DFT results

formula, symmetry, case, functional, remark, result, experiment
In2AlP2As, P3m1, "+1.6% (0001) biaxial strain, out-of-plane dimension fixed", HSE, -, mean NN distance 2.507 Å; shortest P nearest-neighbour distance 2.369 Å; first-shell P bond distance (max.) 2.579 Å, -
HfSn2Se6, -, two-dimensional (2D) nanosheet, r²SCAN, -, calculated lowest direct band-gap energy E_dir 1.198 eV, -
MnPd2In, Fm-3m, +1% equibiaxial strain in (001), r²SCAN, -, magnetic moment 1.1 μB per atom, -
wurtzite ZnO, P63mc, -1.2% equibiaxial strain in (10-10), SCAN+rVV10, -, hole eff. mass (directional harmonic avg.) 0.575 m0; strain energy per atom 2.480 meV per atom; mean in-plane stress σ_∥ (positive = tensile) -2.381 GPa, "unstrained ZnO (wurtzite, P63mc): hole mass = 0.59 m_e (single value)"
Zr2AlO5, Cmcm, -, MACE-MPA-0 (machine-learned potential), -, E_form -3.2 eV atom⁻¹, -
La5CoSn, P4/mmm, -3.6% equibiaxial strain in (001), LDA, doubtful, "near-Fermi-level density of states (DOS, window half-width ≈ 0.2 eV) 1.142 states/eV per atom", -
RaSrO4, C2/m, at 12 GPa, r²SCAN, doubtful, hole eff. mass (directional harmonic avg.) 2.647 m0, -
MAX-phase Ti2AlN, -, -0.75% equibiaxial strain in (11-20), BLYP, -, "near-Fermi-level density of states (DOS, window half-width ≈ 0.2 eV) 0.469 states/eV per atom", -
C6H9FO4, P212121, -, r²SCAN+D3(BJ), -, calculated lowest direct band-gap energy E_dir 4.648 eV, -
SiO2, P1, -1% uniaxial strain parallel to [100], non-SCC DFTB (tight binding), -, mean atomic volume 16 Å³/atom, unstrained SiO2 (P1): volume = 14.74 Å³/atom (diffraction)
KCaTa2O6, Fm-3m, -, MACE-MPA-0 (machine-learned potential), -, frequency of the lowest Γ-point optical mode (negative values denote imaginary frequencies) -140.2 cm^-1, -
CSe2, Cmce, -, HSE06+D3, -, calculated lowest direct band-gap energy E_dir 3.278 eV; hole eff. mass (directional harmonic avg.) 1.028 m0, -
MgAgP, P4/nmm, -, HSE12, without LO-TO splitting, highest optical phonon frequency at Γ 336 cm^-1, -
NbAg2, P6/mmm, lattice fixed to that of NbCu2, TPSS, -, "near-Fermi-level density of states (DOS, window half-width ≈ 0.2 eV) 0.260 states/eV per atom; Fermi velocity averaged over the Fermi surface 7.067 10⁵ m/s", -
Ca2CrO4, I4/mmm, -, r²SCAN+rVV10, -, "near-Fermi-level density of states (DOS, window half-width ≈ 0.2 eV) 0.352 states/eV per atom; spin polarization around the Fermi energy 100 %; maximum local spin moment 1.940 μ_B", -
argyrodite Li6PO5Br, -, +0.5% equibiaxial strain in (001), HSE, -, mean atomic volume 11 Å³/atom, -
Sc2IrCrO8, Cmmm, -, GGA-PBEsol, -, magnetic moment 0.2 μB per atom, -
Y4Pd2ZnGa, R-3m, -, GGA-PBEsol, -, bulk modulus B_0 85 GPa, -
PtNb2S6, P-1, C2/m site ordering, rev-vdW-DF2, -, "near-Fermi-level density of states (DOS, window half-width ≈ 0.4 eV) 0.451 states/eV per atom", -
YAuAg, I4mm, -, MACE-MPA-0 (machine-learned potential), -, bulk modulus B_0 85 GPa, -
Lu3IrCo2, P-3m1, on the lattice of Sc3IrCo2, GAM, -, calculated bandgap energy 0.0 eV, -
YIr2Si2, P4/nmm, +2.4% uniaxial strain along [001], r²SCAN, -, mean lateral strain ε_lat -0.789 %, -
Ta5VPt2, P-4m2, -, GGA-PBEsol, -, E_form -0.4 eV atom⁻¹, -
Ni5AgCu4Al2, Cm, -, r²SCAN, -, D_calc 8.383 g cm⁻³; mean NN distance 2.460 Å; unit-cell parameter a 12.99 Å; b lattice parameter 3.724 Å; cell parameter along the c axis 6.822 Å; lattice angle β of the conventional cell 121.6 °, -
C9H11ClN2O, P-1, external pressure of 2 GPa, rVV10, -, calculated bandgap energy 2.5 eV, -
Nb5WCo4, P4/mmm, -0.75% uniaxial strain along [001], r²SCAN, -, unit-cell parameter a 3.209 Å; cell parameter along the c axis 14.14 Å; D_calc 10.08 g cm⁻³; mean NN distance 2.661 Å; shortest W nearest-neighbour distance 2.756 Å; first-shell W bond distance (max.) 3.209 Å, -
Mn2Fe5Ga, I4/mmm, -, PBEsol+DMFT, -, largest paramagnetic-state d-shell local moment at long times 2.311 μ_B; largest instantaneous d-electron local moment 2.597 μ_B, -
PbMn2Cl6, P-31m, -, GGA-PBEsol, -, G_H 13.86 GPa; E_Hill 37.22 GPa; stiffness matrix element C11 63.52 GPa; stiffness matrix element C12 34.37 GPa; stiffness matrix element C13 30.36 GPa; stiffness matrix element C33 45.40 GPa, -
Tl2Te, P-3m1, "+4.5% (0001) biaxial strain, out-of-plane dimension fixed", HSE, -, calculated lowest direct band-gap energy E_dir 1.122 eV; mean in-plane stress σ_∥ (positive = tensile) 1.455 GPa, -
DyAuPb, F-43m, -, GGA-PBEsol, -, E_form -0.7 eV atom⁻¹, -
pyrochlore Lu2V2O7, -, spin polarisation off, r²SCAN, -, unit-cell parameter a 9.908 Å; D_calc 7.701 g cm⁻³; mean NN distance 1.980 Å, "Lu2V2O7 (cubic, Fd-3m): a = 9.923 Å"
MoNi5Si6, P4mm, -, HSE12s+SOC, -, mean atomic volume 12 Å³/atom, -